Calculated properties

Within r²SCAN+U, Li5Fe4SiO4(PO4)3 (P1) is found to have a rigidity modulus of 26 GPa and a Young's modulus of 68 GPa.
CuVO3 (copper vanadium oxide) (Im-3) was studied in r²SCAN+U, where its density equals 5.68 g/cm3, its energy above the convex hull of competing phases equals 68 meV per atom and its density of states at the Fermi level equals 0.07 per eV per atom.
ScClF6 (Cmcm) was studied in r2SCAN, where its bulk modulus B equals 28 GPa.
Within HSE06, SrCaTiGeO6 (Pc) is found to have a theoretical energy gap of 4.63 eV.
Within the RPA on formation and cohesion (on r²SCAN's orbitals), antiperovskite La3AlC is found to have a formation energy in the random phase approximation of -0.19 eV per atom.
Within r2SCAN, BaFeRuGe2 (barium iron ruthenium germanide) (I-4m2) is found to have a rigidity modulus of 32 GPa and a Young's modulus of 83 GPa.
B2AsP (I-42d) was studied in the RPA on formation and cohesion (on r²SCAN's orbitals), where its formation energy in the random phase approximation equals -0.33 eV per atom and its RPA cohesive energy equals 4.67 eV per atom.
Within r2SCAN, YbSiN2 (P2_1/c) is found to have a density of 7.60 g/cm3, an energy above the convex hull of competing phases of 86 meV per atom and an E_coh of 5.45 eV per atom.
RbPd2F6 (rubidium palladium fluoride) (Fd-3m) was studied in r2SCAN, where its density equals 4.48 g/cm3, its energy above the convex hull of competing phases equals 55 meV per atom, its E_coh equals 3.39 eV per atom and its density of states at the Fermi level equals 0.19 per eV per atom.
Ti3VRu8Ge4 (titanium vanadium ruthenium germanide) (Pm-3m) was studied in r2SCAN (remark: the magnetic order is undecided), where its total magnetic moment per atom equals 0.00 Bohr magnetons per atom.
GaRuO4 (I41md) was studied in r²SCANh, where its formation energy equals -1.47 eV per atom.
WCu intermetallic (Fd-3m) was studied in r2SCAN, where its density equals 14.40 g/cm3, its energy above the convex hull of competing phases equals 556 meV per atom, its E_coh equals 5.37 eV per atom and its density of states at the Fermi level equals 0.73 per eV per atom.
LiErO2 (I41/amd) was studied in r2SCAN (remark: 4f levels left out), where its theoretical energy gap equals 5.09 eV.
Within r²SCAN+rVV10, VO2(B) is found to have a theoretical energy gap of 0.00 eV. When VO2 (C2/m) is measured, the band gap is 0.6 eV (give or take 0.1, in a phase that strain holds, at an unstated temperature, by infrared spectroscopy and ellipsometry, on a twinned crystal).
YRuVO6 (yttrium ruthenium vanadium oxide) (P-1) was studied in r2SCAN, where its density equals 5.17 g/cm3, its energy above the convex hull of competing phases equals 121 meV per atom and its E_coh equals 6.04 eV per atom.
CrTe (chromium telluride) (P4/nmm) was studied in r²SCAN+rVV10 (remark: the magnetic order is undecided), where its highest magnetic moment on any atom equals 3.76 μB, its saturation magnetization equals 0.81 T, its Fermi-level spin polarization magnitude equals 100 % and its ferromagnetic stabilization energy relative to the lowest competing magnetic order equals 3 meV per magnetic atom. As measured, CrTe (NiAs type, P63/mmc) has an ordered moment of 2.45 μB (for Cr). As measured, CrTe (hexagonal pyrrhotite structure, P63/mmc) has a saturation magnetisation of 0.31 T (298 K).
BeGa2SiN4 (Pc) was studied in r2SCAN, where its density equals 4.95 g/cm3, its energy above the convex hull of competing phases equals 17 meV per atom and its E_coh equals 5.17 eV per atom.
Within r2SCAN, Mn7C (R-3) is found to have a highest magnetic moment on any atom of 3.70 μB, a saturation magnetization of 0.00 T, a Fermi-level spin polarization magnitude of 0.00 % and a ferromagnetic stabilization energy relative to the lowest competing magnetic order of -195 meV per magnetic atom.
Within r²SCAN+rVV10, BiSi2O4 (P222_1) is found to have a density of 4.58 g/cm3, an energy above the convex hull of competing phases of 52 meV per atom, an E_coh of 5.93 eV per atom and a density of states at the Fermi level of 0.00 per eV per atom.
Within r2SCAN, V5Ga2P (vanadium gallium phosphide) (I4/mcm) is found to have a theoretical energy gap of 0.00 eV.
Within HSE06, K4GeO3(NH2)2 (P2_1/c) is found to have a theoretical Eg^dir of 4.03 eV.
FeTcO3 (P-1) was studied in r²SCAN+U (remark: the magnetic order is undecided), where its highest magnetic moment on any atom equals 3.33 μB and its saturation magnetization equals 0.00 T.
monoclinic NbTe2 was studied in r²SCAN+rVV10, where its density equals 7.08 g/cm3, its E_coh equals 4.46 eV per atom and its density of states at the Fermi level equals 0.391 per eV per atom. Experiment gives it a density of 7.6 g/cm³.
Ga2GeTe4 (P21/m) was studied in r²SCAN+rVV10, where its total magnetic moment per atom equals 0.00 Bohr magnetons per atom.
Within PBEsol+DMFT at 600 K, DyCrTeO6 (P-31c) (remark: 4f levels left out) is found to have a proportion of states on the magnetic ions at that gap's poorer edge of 38 %.
Mg3TiO5 (magnesium titanium oxide) (C2) was studied in r2SCAN, where its volume equals 10.3 Å3/atom.
KMn2AsTe (I4mm) was studied in HSE06, where its HSE06-calculated average altermagnetic (AM) splitting of opposite-spin bands equals 0.320 eV.
Within r2SCAN, CuH (copper hydride) (P6_3mc) is found to have a formation energy of 0.12 eV per atom. When CuH (P63mc) is measured, the formation enthalpy is 21 kJ/mol, or 0.109 eV/atom (298 K, standard heat of formation).
Within HSE06, Pb2TiReO6 (lead titanium rhenium oxide) (C2/m) is found to have a theoretical energy gap of 1.06 eV.
Within r²SCAN+rVV10, TaBF8 (P2_12_12_1) is found to have a volume of 12.8 Å3/atom.
V6NiSn intermetallic (Pm-3) was studied in r2SCAN, where its highest magnetic moment on any atom equals 0.46 μB, its saturation magnetization equals 0.40 T, its Fermi-level spin polarization magnitude equals 21 % and its ferromagnetic stabilization energy relative to the lowest competing magnetic order equals 8 meV per magnetic atom.
Within HSE06, NaLaTc2O6 (Pmc21) is found to have a formation energy of -2.18 eV per atom.